At the PBEsol level, chalcopyrite CuInS₂ (I4̄2d, no. 122) (uniaxially strained by +2% along [100]) shows an average volume per atom of 20.9 Å^3/atom. Experiment gives unstrained CuInS2 (I-42d) a volume of 21.20 Å³/atom (diffraction). According to r²SCAN+rVV10, cubic GeTe (Fm3̄m, no. 225) has an average volume per atom of 26.2 Å^3/atom. Experimentally, it has a volume of 27.16 Å³/atom (diffraction). At the r2SCAN level, tetragonal ZnMoF₆ (P4/mmm, no. 123) (P4/mmm atomic arrangement with 33% mixed pairs) shows an average volume per atom of 16.2 Å^3/atom. According to PBEsol, LaInTeSe (R3m) has an average volume per atom of 32.7 Å^3/atom. According to PET-OMat-S (machine-learned potential), tetragonal Ba₂CoAuN (P4/mmm, no. 123) ((001)-plane biaxial strain: +1%) has an average volume per atom of 24.6 Å^3/atom. At the PET-MAD-S 1.6 (machine-learned potential) level, orthorhombic Al₂NbW₅ (Cmmm, no. 65) shows an average volume per atom of 15.8 Å^3/atom. According to PBEsol, tetragonal CoZrF₆ (I4/m, no. 87) has an average volume per atom of 16.0 Å^3/atom. Experimentally, CoZrF6 (R-3) has a volume of 15.07 Å³/atom (diffraction). According to PET-OMat-S+D3(BJ) (machine-learned potential), monoclinic C₆H₁₄S₅ (C2, no. 5) (pressure: 3 GPa) has an average volume per atom of 9.6 Å^3/atom. At the PET-OMat-S (machine-learned potential) level, monoclinic CsCr₅Te₈ (C2/m, no. 12) (pressure: 0.5 GPa) shows an average volume per atom of 27.6 Å^3/atom. According to r²SCAN+rVV10, orthorhombic Fe₂Pd₃Ni₃ (Pmmm, no. 47) ((001)-plane biaxial strain: -2%) has an average volume per atom of 12.3 Å^3/atom. At the r2SCAN level, rhombohedral LaLuAsBi (R3m, no. 160) ((0001)-plane biaxial strain: -1.5%) shows an average volume per atom of 29.0 Å^3/atom. According to PBEsol, triclinic Hf₂CoNiSi₂Ge₂ (P1, no. 1) (P1 atomic arrangement with 50% mixed pairs) has an average volume per atom of 14.3 Å^3/atom. At the PBEsol level, L12 CrPd₃ (Pm3̄m, no. 221) ((001)-plane biaxial strain: +0.8%) shows an average volume per atom of 14.3 Å^3/atom. According to HSE06, zinc-blende CdSe (F4̄3m, no. 216) (uniaxially strained by +1.5% along [111]) has an average volume per atom of 29.2 Å^3/atom. As measured, unstrained CdSe (P63mc) has a volume of 28.05 Å³/atom (diffraction). At the BEEF-vdW level, orthorhombic HfPd₂Cu (Pmmn, no. 59) shows an average volume per atom of 15.9 Å^3/atom. According to HSE06, tetragonal La₂FeIr₄Si₃ (P4̄m2, no. 115) (remark: not the ground state) has an average volume per atom of 17.5 Å^3/atom. According to PBEsol, MgMnRu4Ga2 (P4/mmm) has an average volume per atom of 13.4 Å^3/atom. At the HISS level, tetragonal Ca₃Ag₂Ga (P4/mmm, no. 123) shows an average volume per atom of 26.1 Å^3/atom. According to MS0, cubic Hf₃NbN (Pm3̄m, no. 221) has an average volume per atom of 17.2 Å^3/atom. At the M06-SX level, tetragonal Fr₂PtH₄ (I4/mmm, no. 139) shows an average volume per atom of 25.5 Å^3/atom. At the r2SCAN level, CoCd (P6/mmm) (spins parallel) shows an average volume per atom of 17.5 Å^3/atom. According to EAM (force field), tetragonal Pt₄Cu₃Al (I4/mmm, no. 139) (remark: doubtful: it relaxed to a cell whose proportions differ from the given one's by over 8%) has an average volume per atom of 13.4 Å^3/atom. At the MACE-MPA-0 (machine-learned potential) level, rhombohedral ordered Ba₀.₂₅Sr₀.₅Ca₀.₂₅Hf₀.₅Ti₀.₅O₃ (R3m, no. 160) shows an average volume per atom of 13.5 Å^3/atom. According to OFR2, MnFeGe (P63/mmc) (at 9 GPa) has an average volume per atom of 11.3 Å^3/atom.